Within GGA-PBEsol, InO2Sn (R-3m, No. 166) (remark: without LO-TO splitting) is found to have a top optical phonon of 529 cm⁻¹.
AlGe3Ni4 (Im-3m, No. 229) was studied in optB86b-vdW, where its volume equals 12.5 Å³ per atom.
AuIn2 (I4/mcm) was studied in TM, where its volume equals 21.5 Å³ per atom. When AuIn2 (Fm-3m) is measured, the volume is 22.91 Å³/atom (diffraction).
Cu2IrMn (I4/mmm, No. 139) was studied in SevenNet-0 (machine-learned potential), where its lowest optical phonon at the zone centre (negative if imaginary) equals 106.9 cm⁻¹.
Within r²SCAN, HfRuSi2Ti (I-4m2, No. 119) is found to have a bulk modulus of 179 GPa.
Within MACE-MPA-0 (machine-learned potential), Li2GaBO4 (I-4) is found to have an energy of formation of -2.31 eV per atom.
Within HSE, InGa3SbAs3 (Amm2) (at 0.5 GPa) is found to have a computed smallest direct gap of 0.716 eV.
Within r²SCAN+D3(BJ)-ATM, AuF6O2 (P-1, No. 2) (at 3 GPa) is found to have a net moment of 0.11 μB per atom.
Within GGA-PBEsol, CuNiY (P-6m2, No. 187) is found to have a volume of 17.1 Å³ per atom.
Al2GaN3 (P-3m1, No. 164) (at 4 GPa) was studied in r²SCAN, where its volume equals 8.5 Å³ per atom.
Within HSE, BaO3Zr (P6_3/mmc, No. 194) is found to have a computed band gap of 4.69 eV. Experiment gives BaO3Zr (perovskite, Pm-3m) a band gap of 5.0 eV (powder, optical spectroscopy).
Within GGA-PBEsol, Cd2Rb2SnTe4 (C2/m, No. 12) (keeping the Cs2Cd2SnTe4 lattice) is found to have a computed band gap of 0.91 eV.
ZrTa2Ti3 (P4/mmm) was studied in HSE03, where its density of states within about 0.2 eV of the Fermi level equals 1.121 states/eV per atom.
GeSi3TaW (P4mm, No. 99) was studied in r²SCAN, where its lattice constant a equals 3.267 Å, its lattice constant c equals 8.064 Å, its density equals 10.07 g/cm³ and its mean distance to the nearest neighbour equals 2.640 Å.
Within r²SCAN+D3(BJ), TiSnPtS6 (R3) (+2.4% biaxial strain in the (0001) plane) (remark: doubtful: the cells may differ in a second way, such as a distortion that only some of them made, so their differences needn't come from the stated change; without LO-TO splitting) is found to have a top optical phonon of 323 cm⁻¹.
Within rVV10, NbS2 (R3m, No. 160) (keeping the NbSe2 lattice) is found to have a lowest optical phonon at the zone centre (negative if imaginary) of 173.8 cm⁻¹.
Within GGA-PBEsol, O4SnZr (Pc, No. 7) is found to have an energy of formation of -2.59 eV per atom.
Within MACE-MPA-0+D3(BJ) (machine-learned potential), GeMgN2O8 (C2/m, No. 12) (remark: doubtful: it relaxed to a cell whose proportions differ from the given one's by over 8%) is found to have a lowest optical phonon at the zone centre (negative if imaginary) of -458.9 cm⁻¹.
HfS7SeSn3 (P3m1, No. 156) was studied in rVV10, where its computed band gap equals 0.63 eV.
Within GGA-PBEsol, InSnI2Br (Cm) is found to have an energy of formation of -0.70 eV per atom.
Hf5S3Se5Te2 (P3m1, No. 156) (under biaxial strain of +4.5% in the (0001) plane) was studied in DFT-LDA (remark: doubtful: the gap is so narrow that the bands may be crossed or inverted), where its computed smallest direct gap equals 0.332 eV.
Within HSE, B4VZr (Immm, No. 71) is found to have a volume of 9.0 Å³ per atom.
CdCuMgSe4Zn (I-4, No. 82) was studied in BEEF-vdW, where its density of states within about 0.4 eV of the Fermi level equals 0.649 states/eV per atom and its energy of mixing from MgCuZn2Se4 and MgCuCd2Se4 in the I-42m structure equals 0.486 meV/atom.
LaPdSi (I4_1md, No. 109) was studied in r²SCAN, where its density of states within about 0.2 eV of the Fermi level equals 0.569 states/eV per atom.
ordered Mg0.4Zn0.6S (Imm2, No. 44) was studied in GGA-PBEsol, where its static permittivity equals 8.1.
Within HSE, Hf2PtS8Sn (C2/m, No. 12) is found to have a volume of 22.6 Å³ per atom.
Ca2O7SrTi2 (I4/mmm, No. 139) was studied in r²SCAN, where its volume equals 12.2 Å³ per atom.
Within r²SCAN+SOC, AlAs4Ga2In (Pmm2, No. 25) is found to have a computed band gap of 0.86 eV.
As4Be5Ca (P-3m1, No. 164) was studied in PET-MAD-S 1.6 (machine-learned potential), where its volume equals 15.7 Å³ per atom.
Within vdW-DF-cx, hexagonal La2O3 (uniaxially strained by -1% along [1-100]) is found to have a volume of 16.1 Å³ per atom. Measurements on unstrained La2O3 (Ia-3) find a volume of 18.62 Å³/atom (diffraction).
C4Hf2MoSi (P3m1, No. 156) (uniaxially strained by +2.25% along [1-100]) was studied in r²SCAN, where its mean transverse strain equals -0.637 %.
Al5As3Sb2 (Imm2) (+3% biaxial strain in the (001) plane) was studied in PET-MAD-S 1.6 (machine-learned potential), where its energy relative to the unstrained cell equals 12.33 meV/atom and its mean in-plane stress, positive in tension equals 2.538 GPa.